HSE06@PBE gives GeSi$_{2}$O$_{6}$ in C2 (+2.4% [001] uniaxial strain, lateral dimensions fixed) a computed band gap of 6.62 eV. HSE06@PBE gives a two-dimensional crystal of PbSn$_{3}$O$_{4}$ (uniaxially strained by -1.2% along a shortest lattice vector) a computed band gap of 3.40 eV. GW (G0W0 from PBE) predicts that In$_{4}$Se$_{3}$S in P3m1 has a computed band gap of 0.96 eV. HSE06@PBE gives SnGeO$_{4}$ in Cmmm (strained +0.75% in shear between [100] and [001]) a computed band gap of 2.77 eV. WC gives Y2AlN3 in C2/m a computed band gap of 0.52 eV. LDA gives β-TaNO in P2$_{1}$/c ([100] axis strained uniaxially by -0.75%) a computed band gap of 1.75 eV. Experimentally, unstrained TaNO (P21/c) has a band gap of 2.5 eV (approximate value). HSE06 gives TaVO5 in P21/m (at 6 GPa) a computed band gap of 2.98 eV. HSE03 gives a sheet of WTeSe (+1.5% biaxial strain in its plane) a computed band gap of 1.60 eV. r2SCAN gives Sr$_{2}$TaTiO$_{6}$ in Fm-3m a computed band gap of 0.00 eV. rSCAN predicts that ZrSiC2 in P3m1 (P3m1 order with 25% unlike pairs) has a computed band gap of 0.98 eV. HSE06 gives hexagonal lithium iodate ([0001] axis strained uniaxially by +1%) a computed band gap of 4.67 eV. Measurements on unstrained LiIO3 (P63) find a band gap of 4.0 eV (room-temperature experimental gap). SCAN predicts that HfTi3Si8 in Pmm2 has a computed band gap of 0.00 eV. LDA gives Ga$_{2}$AlN$_{3}$ in Cmc2$_{1}$ ((001) plane strained biaxially by -1.6%) a computed band gap of 2.70 eV. In the lab, Ga2AlN3 (alloy, P63mc) shows a band gap of 4.09 eV (film, photoluminescence peak). HSE06 predicts that Ge$_{2}$SnTiO$_{6}$ in Fm-3m (at 3 GPa) has a computed band gap of 3.16 eV. PBE+D3(BJ) predicts that cubic CsPbBr3 in Pm-3m (-3% uniaxial strain along [110]) has a computed band gap of 1.43 eV. PBE0@PBE gives InGaO$_{3}$ in R3c a computed band gap of 4.00 eV. Experiment gives InGaO3 (β-Ga2O3 type, C2/m) a band gap of 3.3 eV (approximate).